Computed values

low-density amorphous InGaZnO4 (5.24 g/cm³), Ga atom (bonded to 4 O; 3.90 Å from the defect) at an O vacancy (charge +2; the missing O was bonded to 2 In and 1 Zn; nearest metals In at 2.0 Å, In at 2.1 Å, Zn at 2.3 Å, Ga at 3.1 Å and Zn at 3.2 Å) by LAK on r2SCAN geometries (remark: such values missed their lab check; a learned potential made the glass; includes a lasting rearrangement of the glass) => quadrupole coupling C_Q of ⁷¹Ga 24.6 MHz
hydroxylated α-cristobalite SiO2(101) (single silanols, 4.9 OH/nm²), O atom (in C8H14HfNO; bonded to C and Hf; accepting an H bond from O) of the adsorbed product of the step O-Hf(C5H5)(NMe2)2* + MeOH → O-Hf(C5H5)(NMe2)(OMe)* + HNMe2 (earlier: HfCp(NMe2)3 binds at O-H and loses NMe2 as HNMe2), coverage 0.61 per nm² by r2SCAN+rVV10 (remark: the product may have lower forms) => bond length O-C 1.41 Å, bond length O-Hf 1.95 Å, hydrogen-bond length from H to its acceptor (accepted from O) 1.68 Å, height above the adsorbate-free surface's top heavy atom 1.6 Å
amorphous HfO2 with 6.7×10¹⁴ OH/cm², reaction PhSH → SPh* + H* (by S-H scission; PhSH = benzenethiol), 1.19 nm² cell, gas at 10 Pa by transition-state theory on ωB97M-V//r2SCAN+rVV10 (remark: r2SCAN+rVV10 missed its lab check on sticking probabilities; one patch of a glass that a learned potential made; the product can fall back, so it assumes a further step that takes 1 s; with estimated vibrations) => log10 of the net rate per site in s⁻¹, ignoring competing reactions (150 °C) -2.6, log10 of the net rate per site in s⁻¹, ignoring competing reactions (250 °C) -4.7, log10 of the net rate per site in s⁻¹, ignoring competing reactions (350 °C) -6.2, log10 of the net rate per site in s⁻¹, ignoring competing reactions (450 °C) -7.3
hydrolysis of the Si–O bond in SiH2(OH)–OSiH3 (hydrogen silsesquioxane cluster model) in water, 3 further explicit waters, in pure water, an alternative to the lowest path found, associative path by LC-ωPBE-D3(BJ)/SMD//B3LYP-D4 (remark: this method missed its lab check; the vibrations don't confirm a saddle) => Gibbs energy barrier at 25 °C (largest rise from the reactants or any minimum reached first) 84.9 kJ/mol
the reaction Al(C2H5)3* → Al(C2H5)2* + C2H5* on Al/Ni-terminated NiAl(110) precovered with 6.4 CO per nm², 0.94 nm² cell by harmonic transition-state theory on RPBE//rev-vdW-DF2 (remark: the saddle has no imaginary mode on a rigid slab; may be too fast, as any rise to the separated fragments isn't counted) => log10 of the reaction probability per collision from the gas (300 °C, if the layer doesn't block it) -25.2
amorphous In-Zn oxide (In:Zn = 5:1), O atom (bonded to 3 In and 1 Zn; to 2 In and 2 Zn without the defect; 2.86 Å from the defect) at an O vacancy holding one H (charge +1; as H on metal; the missing O was bonded to 4 In and 1 Zn; nearest metals Zn at 1.9 Å, In at 2.4 Å, In at 2.6 Å, In at 2.8 Å and In at 2.8 Å) by r2SCAN meta-GGA (remark: such values missed their lab check; a learned potential made the glass) => quadrupole coupling C_Q of ¹⁷O -2.34 MHz, field-gradient asymmetry η 0.37
Sc-doped zinc-blende GaN (29.2% of cations replaced), stress-free, one quasi-random Ga34Sc14N48 cell by DFT (PBEsol) => lattice constant a 4.600 Å
the gas-phase dissociation YO(OH)⁺ → Y(OH) + O⁺ by ωB97M-V//ωB97X-D3(BJ) (remark: not checked against measurements) => dissociation energy at 0 K 11.81 eV
the aqueous equilibrium [Co(H2O)6]²⁺ + HO2⁻ ⇌ [Co(HO2)(H2O)5]⁺ + H2O, ligand, in any protonation state: peroxide by PBE0-D3(BJ)/SMD//B3LYP-D4 with no outer waters (remark: the same calculation in ωB97M-V/SMD missed its lab check; the method's mean absolute error on like measurements is 8.8 log units) => log10 of the binding constant at 25 °C 11.5
wurtzite aluminum nitride, Al-vacancy-assisted migration of Al-site Ca, path: the lowest for long-range travel within one plane, charge -4 by r2SCAN meta-GGA (remark: the pair may not be bound; not checked against measurements) => lowest principal value of the saddle's elastic dipole less the ground state's orientation average (positive if it expands the crystal) -12.5 eV, middle principal value of the saddle's elastic dipole less the ground state's orientation average (positive if it expands the crystal) 0.3 eV, highest principal value of the saddle's elastic dipole less the ground state's orientation average (positive if it expands the crystal) 6.3 eV
shorted metal-ferroelectric-metal structure of Pca2_1 Hf0.5Zr0.5O2(111) with Ru(0001) as top and bottom electrodes, 6 cation planes thick, ordered alloy, hcp Ru strained to fit the film, abrupt single-domain model, polarization counted from cubic fluorite, with Si in place of all the outermost cations at its top interface, polarized away from the top interface, at the interface that the polarization points toward by r2SCAN+rVV10 (remark: not checked against measurements; the film became distorted at an interface) => areal density of contacts from the film's Hf to the electrode's Ru 13.3 per nm², shortest length of contacts from the film's Hf to the electrode's Ru 2.99 Å, mean length of contacts from the film's Hf to the electrode's Ru 3.29 Å
gas-phase dissociative electron attachment e⁻ + SnCl2(NHMe2) → SnCl2⁻ + HNMe2 by B2GP-PLYP-D3(BJ)//ωB97X-D3(BJ) (remark: not checked against measurements) => thermochemical threshold energy at 0 K -0.36 eV
w-GaN:Gd with Gd at 41.7% of cation sites, stress-free, one quasi-random Ga28Gd20N48 cell by r2SCAN+rVV10 => density 7.107 g/cm³, effective polar phonon frequency (perpendicular to c) 447 cm-1, effective polar phonon frequency (along c) 394 cm-1
distorted cubic TaN(100) without adsorbates, C atom (bonded to 3 F and C; one of 2 alike) of intact adsorbed hexafluoroacetylacetone (enol), coverage 0.65 per nm² by r2SCAN+rVV10 (remark: the thin slab distorts; the surface is metastable, as it has a lower form) => bond length C-F 1.35 Å, bond length C-C 1.51 Å, height above the adsorbate-free surface's top heavy atom 2.6 Å
gaseous SeMe(NEtMe) by PBE0-D3(BJ) => dipole moment 1.74 D, HOMO energy -6.16 eV, theoretical HOMO-LUMO gap 5.85 eV, zero-point energy 387.9 kJ/mol, standard entropy at 298 K 390 J/(mol K), harmonic wavenumber of the strongest infrared band 2971 cm-1
adsorbate-free Co(0001), C atom (bonded to H, C and N, and to Co of the surface; one of 2 alike) of intact adsorbed pyrrole, coverage 1.19 per nm² by RPBE ΔSCF on r2SCAN+rVV10 geometries (remark: not checked against measurements) => core-level C 1s binding-energy shift (relative to C bonded to H, N and C in gaseous pyrrole, after adding the adsorbate-free surface's work function) -0.57 eV
the aqueous equilibrium [BiF(H2O)7]²⁺ ⇌ [BiF(OH)(H2O)3]⁺ + 3 H2O + H⁺ by ωB97M-V/SMD//B3LYP-D4 with 12 explicit outer waters plus a DLPNO-CCSD(T) correction found without them (remark: the same calculation in ωB97M-V/SMD missed its lab check; the method's mean absolute error on like measurements is 1.9 log units) => pKa at 25 °C 1.8
zinc-blende gallium phosphide (space group F-43m), Mn substituting for Ga, in its lowest form at each charge by HSE06 hybrid DFT (remark: not checked against measurements) => relaxation volume (charge 0) 2.8 Å³, slope of the formation energy with tensile biaxial strain in the (001) plane (charge 0, minimum over orientations) -83 meV/%, slope of the formation energy with tensile biaxial strain in the (001) plane (charge 0, maximum over orientations) 15 meV/%, slope of the formation energy with tensile strain under uniaxial stress along [110] (charge 0, minimum over orientations) -40 meV/%, slope of the formation energy with tensile strain under uniaxial stress along [110] (charge 0, maximum over orientations) 7 meV/%
Ti on the Si site at the (113) twin boundary in C54 TiSi2, most stable site, one antisite atom per 0.72 nm², with a the shortest axis and c the longest by r2SCAN meta-GGA => shortest Ti-Si distance from the antisite atom 2.62 Å, shortest Ti-Ti distance from the antisite atom 2.80 Å, Bader charge of the Ti antisite atom 1.15 e, Hirshfeld magnetic moment of the Ti antisite atom 0.00 μB, Voronoi volume of the Ti antisite atom 15.6 Å³
otherwise H-covered Si(001)-2×1 with unrebonded SB steps, reaction AsH2* + H* → AsH* + H2(g) (elimination from an adsorbed fragment; the group's H leaves with the other site's H, and its As atom bonds to that site) at two neighbouring atoms of a step's edge (Si-AsH2 and Si-H), 4.73 nm² cell by r2SCAN+rVV10 (remark: not checked against measurements) => reaction energy (to the separated products) 0.93 eV, reaction energy (to the adsorbed products, before desorption) 0.87 eV, desorption energy of the gaseous product 0.05 eV
the reaction BHOH* → BOH* + H* on Mo(110) by r2SCAN+rVV10//rev-vdW-DF2 (remark: not checked against measurements) => reaction energy (each species adsorbed separately) -0.19 eV
Cu (space group Fm-3m), (11 9 -1) surface, unreconstructed, vicinal to (110) by LDA on rescaled PBEsol geometries (remark: not checked against measurements) => surface energy 2.13 J/m²
WF2 + O⁺ dissociation channel of isolated WOF2⁺ by ωB97M-V//ωB97X-D3(BJ) (remark: not checked against measurements; a ground state's spin is unsure) => dissociation energy at 0 K 11.69 eV
(Ga, Mo) co-doped anatase TiO2 (2 Ga_Ti + 1 Mo_Ti in 16 f.u.), lowest arrangement found, stress-free, space group P-4m2, the ideal anatase cell's axes a ≤ b, single domain at 0 K and fixed strain by DFT-LDA (remark: the same calculation in r2SCAN+rVV10 missed its lab check) => mean static permittivity 36.8, static permittivity along a 43.1, static permittivity along b 43.1, static permittivity along c 24.0
gas-phase reaction AlMe2Cl(NCMe) → AlMe2Cl + MeCN, NCMe: acetonitrile by a collision-limit estimate on PBE0-D3(BJ) (remark: not checked against measurements) => log10 of an upper bound on the high-pressure rate constant in s⁻¹ (200 °C) 8.3, log10 of an upper bound on the high-pressure rate constant in s⁻¹ (300 °C) 9.9, log10 of an upper bound on the high-pressure rate constant in s⁻¹ (400 °C) 11.0
V_O near the a-HfO2/a-Al2O3 interface, 5.2 Å into the amorphous HfO2 from interface 2, at a site bonded to 4 Hf by r2SCAN meta-GGA (remark: one site in one model; shallow levels aren't counted; a lower structure may be missing) => stable charge with the Fermi level at the VBM of amorphous HfO2 2 e, stable charge with the Fermi level at the CBM of amorphous HfO2 -1 e
monoclinic zirconia (space group P21/c), N interstitial defect, charge -1, on the O site with 3 Zr at 2.05 to 2.16 Å, atom: Zr with 1 N at 2.11 Å and 7 O at 2.12 to 2.32 Å, 2.1 Å from the defect by r2SCAN meta-GGA => Bader charge of Zr (ground state) 2.60 e, change in the Bader charge of Zr (from the perfect crystal) -0.06 e
a-Si3N4 with 4.3 NH2/nm² and 4.3 NH/nm², reaction N-H* + Ru(tmm)(CO)3 → N-Ru(CO)3(tmm·H)* (Ru(tmm)(CO)3 = tricarbonyl(trimethylenemethane)ruthenium) at a full inhibitor layer of benzoic acid (bound by PhCOOH + NH2* → C7H5O2* + NH3; 4.3 per nm²), less one molecule per cell,, 1.16 nm² cell by rev-vdW-DF2//r2SCAN+rVV10 (remark: not checked against measurements; its edge-sharing tetrahedra may be unusually reactive; one patch of a glass that a learned potential made; the slab has a lower form) => reaction energy (from the separated reactants to the adsorbed products) 1.95 eV
clean tungsten (110) surface, reaction APTES → C9H22NO3Si* + H* (by C-H scission; APTES = (3-aminopropyl)triethoxysilane), 1.13 nm² cell by r2SCAN+rVV10 => Bader charge of the reacting W atom at the transition state 0.18 e, Bader charge of the reacting C atom at the transition state -1.00 e, Bader charge of the reacting H atom at the transition state -0.14 e
zinc-blende boron phosphide, Cl substituting for P by HSE06 hybrid DFT => distance from the Cl atom to its nearest neighbour, B (charge 0) 1.97 Å, displacement of the Cl atom from the lattice site (charge 0) 0.23 Å
Pt3Bi2Se2 (space group I213) by r2SCAN meta-GGA => lattice constant a 8.608 Å [experimental value: a = 8.493 Å (powder X-ray diffraction)]
S adatom on free-standing monolayer 2H-MoTe2 by r2SCAN+rVV10+SOC (remark: such values missed their lab check) => transition level above valence band (0/-1) 1.25 eV, transition level below conduction band (0/-1) -0.21 eV, transition level relative to the vacuum level (0/-1) -3.70 eV